Simulation summary

We ran r²SCAN on Mn₂Ra₂OSe₂F₂ in I4/mmm and found that its energy above hull is 1 meV/atom, its cohesive energy is 4.62 eV/atom, its density is 6.81 g/cm³ and its formation energy with spin-orbit coupling is -2.501 eV/atom.

We ran r2SCAN+U on rhombohedral NiLaO₃ and found that its shear modulus is 75.9 GPa, its Young's modulus is 199 GPa, its Poisson ratio is 0.31, its density is 7.16 g/cm³, its hydrostatic bulk modulus is 173 GPa and its universal anisotropy index is 0.28. Measurements on NiLaO3 (R-3c) find a density of 7.219 g/cm³ (rhombohedral) and a bulk modulus of 188 GPa (powder, room-temperature measurement).

We ran r²SCAN on InPt₂Y in P6₃/mmc and found that its permittivity at 633 nm (ε1) is -3.8 and its permittivity at 633 nm (ε2) is 13.

We ran r²SCAN on Al₃Au₄CuY₂ in P4̄m2 and found that its width of hyperbolic range is 0.00 eV and its mean interband ε2 from 800 to 2500 nm is 38.